{"formula": "PtPdSi4", "sg": "P4/mmm, no. 123", "case": "P = 15 GPa", "xc": "LDA", "theoretical Eg [eV]": 0.00}
{"formula": "ScIr2Al3", "sg": "P6/mmm, no. 191", "case": "keeping the YIr2Al3 lattice", "xc": "HSEsol", "theoretical Eg [eV]": 0.00}
{"formula": "SnPbGe2Te6", "sg": "P312", "case": "+1% biaxial strain in the (0001) plane, other dimensions held", "xc": "LDA", "theoretical Eg [eV]": 0.00}
{"formula": "LiCuAl2Se4", "sg": "I-4, no. 82", "xc": "HSE06", "theoretical Eg [eV]": 2.99}
{"formula": "Ta2CrMn2Co", "sg": "C2/m, no. 12", "xc": "PBEsol", "theoretical Eg [eV]": 0.00}
{"formula": "Sr2TlTaO6", "sg": "Fm-3m, no. 225", "xc": "HSEsol", "theoretical Eg [eV]": 4.65}
{"formula": "Cs3KS2", "sg": "P-4m2, no. 115", "xc": "r²SCAN-L", "theoretical Eg [eV]": 2.02}
{"formula": "ErMn2Si2", "sg": "I4/mmm, no. 139", "xc": "HSE06", "theoretical Eg [eV]": 0.00}
{"formula": "A15 V3Ga", "sg": "Pm-3n", "case": "+3% biaxial strain in the (001) plane", "xc": "HSE06", "theoretical Eg [eV]": 0.00, "lab value": "unstrained V3Ga (β, Cr3Si type, Pm-3n): band gap = 0 eV (a metal, no gap)"}
{"formula": "HgZnSe2", "sg": "I-42d", "xc": "r2SCAN", "theoretical Eg [eV]": 0.44}
{"formula": "TiHfPtSe6", "sg": "P312, no. 149", "xc": "LDA", "remark": "doubtful: the gap is so narrow that the bands may be crossed or inverted", "theoretical Eg [eV]": 0.13}
{"formula": "laitakarite (Bi4Se3)", "sg": "R-3m", "xc": "HISS", "theoretical Eg [eV]": 0.00}
{"formula": "CsKZrF6", "sg": "P312, no. 149", "xc": "HSEsol", "theoretical Eg [eV]": 8.91}
{"formula": "GaAl3N3P", "sg": "Amm2", "case": "-1.5% uniaxial strain along [010], other dimensions held", "xc": "r²SCANh", "theoretical Eg [eV]": 0.57}
{"formula": "RbNaPtF6", "sg": "P312, no. 149", "xc": "DD-RSH-CAM", "theoretical Eg [eV]": 10.34}
{"formula": "rock-salt MgO", "case": "+0.8% [110] uniaxial strain", "xc": "LDA", "theoretical Eg [eV]": 4.62, "lab value": "unstrained MgO (rock-salt, Fm-3m): band gap = 8.0 eV (approximate value)"}
{"formula": "MnGaSn", "sg": "I4mm, no. 107", "case": "biaxially strained by +1% in the (001) plane", "xc": "HSE06", "theoretical Eg [eV]": 0.00}
{"formula": "InGa4P2As3", "sg": "R3m, no. 160", "case": "P = 2 GPa", "xc": "HSE06", "theoretical Eg [eV]": 1.59}
{"formula": "HgCd3Se2Te2", "sg": "Cmm2", "xc": "HSE06", "theoretical Eg [eV]": 0.94}
{"formula": "Ba2CN2Cl2", "sg": "C2/m, no. 12", "xc": "r2SCAN", "theoretical Eg [eV]": 4.43}
{"formula": "Ba6Sr2MgCa3", "sg": "Imm2", "xc": "SOGGA", "theoretical Eg [eV]": 0.00}
{"formula": "zinc-blende GaSb", "sg": "F-43m, no. 216", "case": "biaxially strained by +1.5% in the (110) plane", "xc": "MGGAC", "theoretical Eg [eV]": 1.08, "lab value": "unstrained GaSb (zincblende, F-43m): band gap = 0.75 eV (300 K, direct)"}
{"formula": "In2ZnHfN4", "sg": "Pm", "xc": "LDA", "theoretical Eg [eV]": 0.60}
{"formula": "TiNiCuAl", "sg": "F-43m, no. 216", "xc": "PBEsol", "theoretical Eg [eV]": 0.00}
{"formula": "InAl3Sb4", "sg": "P-4m2, no. 115", "case": "keeping the GaAl3Sb4 lattice", "xc": "HSE06@PBE", "theoretical Eg [eV]": 1.60}
{"formula": "Pt3Ni2Ag", "sg": "P4/mmm, no. 123", "xc": "MS0", "theoretical Eg [eV]": 0.00}
{"formula": "InPS", "sg": "P2_1/m, no. 11", "xc": "LDA", "theoretical Eg [eV]": 0.00}
{"formula": "Cd2Pb2SSe2Te", "sg": "Amm2", "xc": "WC", "theoretical Eg [eV]": 0.63}
{"formula": "Mg3Zn2S5", "sg": "I-4m2, no. 119", "xc": "M05-2X", "theoretical Eg [eV]": 5.99}
{"formula": "ScPd2Ga", "sg": "P4/mmm, no. 123", "xc": "HSE12", "theoretical Eg [eV]": 0.00}
{"formula": "Ta2O5", "sg": "Cmmm, no. 65", "case": "P = 1.5 GPa", "xc": "LDA", "theoretical Eg [eV]": 2.13, "lab value": "Ta2O5 (Amm2) at ambient pressure: band gap = 4.0 eV (powder, diffuse reflectance)"}
{"formula": "SnGe2C", "sg": "R3m, no. 160", "case": "biaxially strained by -2% in the (0001) plane", "xc": "HSE06", "theoretical Eg [eV]": 0.00}